Calculated properties

An ultrathin sheet of BiSbSe2Te (+2% in-plane biaxial strain) was studied in DFT-LDA, where its lowest zone-center optical phonon frequency (negative if imaginary) equals 48.02 1/cm.
Within HSE06@PBE, ZnF2 in Fm-3m is found to have a computed electronic band gap of 5.52 eV. When ZnF2 (P42/mnm) is measured, the band gap is 7.0 eV.
rock-salt SiC in Fm-3m was studied in PBE+D3(BJ) (remark: doubtful: it includes the strain energy of another functional's geometry), where its energy difference ΔE with respect to the P3m1 phase equals 670.2 meV/atom.
Within PET-OMat-S (machine-learned potential), fcc CoH is found to have a bulk modulus B of 204 GPa.
Within GW (G0W0@PBEsol), wurtzite AlSb in P6_3mc (-4.5% (0001) biaxial strain, out-of-plane dimension fixed) is found to have a computed electronic band gap of 1.39 eV. When unstrained AlSb (F-43m) is measured, the band gap is 1.6 eV.
SnMoO4F2 in Pmmm was studied in PET-OMAD-S (machine-learned potential) (remark: without LO-TO splitting), where its top zone-centre optical mode equals 926 1/cm.
HfSnS4 in P-3m1 (+1.6% uniaxial strain along [11-20]) was studied in r2SCAN+D3(BJ), where its mean strain normal to the load axis equals -0.356 %.
Within r2SCAN meta-GGA, In2GaAlO6 in R3 is found to have a computed electronic band gap of 2.81 eV.
Within HSEsol, Cu2ZnSnS4 in I-42m is found to have a computed minimum direct energy gap of 1.090 eV.
MgO (ε_[111] = -0.8%, uniaxial) was studied in rigid-ion Morse (force field), where its elastic strain energy equals 0.497 meV/atom and its uniaxial stress (+ tensile, − compressive) equals -2.075 GPa.
Within rSCAN, Al4P3As in Amm2 is found to have a formation enthalpy of -0.74 eV/atom.
B2 TiNi in Pm-3m was studied in TPSS, where its mean density of states in a window of roughly ±0.2 eV centred on EF equals 1.383 states/eV per atom and its mean Fermi speed equals 3.432 10⁵ m/s.
Within DFT (PBE), HfZr4C2N3 in R-3m (ε_[0001] = +1.2%, uniaxial) is found to have a unit cell dimension a of 3.269 Å, a lattice constant c of 40.60 Å, a calculated density of 8.081 g/cc, an avg. NN distance rNN of 2.299 Å, a shortest center-to-vertex distance in the C coordination polyhedron of 2.308 Å and a maximum first-shell bond length around carbon of 2.310 Å.
BaAl2TiO6 in R32 was studied in RPBE, where its average electron effective mass equals 1.09 m0.
PbHg4S5 in Imm2 (ε_biax = +2% in the (100) plane) was studied in HSE06@PBE, where its computed electronic band gap equals 1.28 eV.
Within WC, YSc2AlN4 in Fmmm (remark: doubtful: it includes the strain energy of another functional's geometry) is found to have a formation enthalpy of -1.91 eV/atom.
Within DFT (PBE), Nb3AsP2 in Cm (ε_biax = +2.25% in the (001) plane) is found to have a maximum first-shell bond length around phosphorus of 2.609 Å and an εzz (z normal to the (001) plane) of -1.744 %.
Within DFT (PBE), Sc2MnS4Cl2 in I4/mmm is found to have an atomic volume of 28.6 Å3/atom.
PtGe in F-43m (at 4 gigapascals) was studied in DFT (PBEsol), where its mean density of states in a window of roughly ±0.2 eV centred on EF equals 0.413 states/eV per atom, its mean Fermi speed equals 9.676 10⁵ m/s, its c11 equals 129.1 GPa, its c12 equals 137.6 GPa and its c44 equals -10.77 GPa.
Within DFT (PBE), ScInN2 in R-3m (-0.5% biaxial strain in the (0001) plane) is found to have an atomic volume of 12.2 Å3/atom.
Within r2SCAN+SOC, CaGa4O7 in C2/c (ε_biax = +2% in the (001) plane) is found to have a computed electronic band gap of 2.93 eV.
Within DFT (PBE), SnPb2S3 in Immm (ε_biax = +4.5% in the (001) plane) is found to have an atomic volume of 28.1 Å3/atom.
SiGe3O8 in C2 was studied in optB88-vdW, where its computed electronic band gap equals 3.77 eV.
TaWCN in Pmm2 (ε_[001] = +1.5%, uniaxial) was studied in rev-vdW-DF2, where its mean density of states in a window of roughly ±0.2 eV centred on EF equals 0.092 states/eV per atom, its elastic strain energy equals 4.340 meV/atom and its uniaxial stress (+ tensile, − compressive) equals 8.666 GPa.
Within DFT (PBE), Ti4HfCN4 in R3m is found to have a mean density of states in a window of roughly ±0.2 eV centred on EF of 0.387 states/eV per atom.
Within LAK, Ni5Te8 in P-3m1 (+1.6% biaxial strain in the (11-20) plane) is found to have a mean density of states in a window of roughly ±0.4 eV centred on EF of 0.566 states/eV per atom.
Within r2SCAN meta-GGA, BiRuO3 in R3m is found to have a mean density of states in a window of roughly ±0.4 eV centred on EF of 0.592 states/eV per atom.
Within r2SCAN meta-GGA, Sr2CrGaO5 in Ima2 is found to have a magnetic moment per atom of 0.00 μB per atom.
Within DFT (PBE), SrPbY4O8 in Amm2 is found to have a computed minimum direct energy gap of 3.197 eV.
Within DFT (PBEsol), ScCdInO4 in R3m (ε_biax = +2.4% in the (0001) plane) is found to have an elastic strain energy of 11.88 meV/atom and an average in-plane stress (σxx + σyy)/2 (tensile > 0) of 5.755 GPa.
Within r2SCAN+rVV10, BaHfFe2Si2 in P4mm (ε_biax = -0.8% in the (100) plane) is found to have a mean density of states in a window of roughly ±0.2 eV centred on EF of 0.666 states/eV per atom.
Within r2SCAN meta-GGA, In2Ga3AlP6 in P3m1 is found to have a hole effective mass (harmonic mean over directions) of 0.309 m0.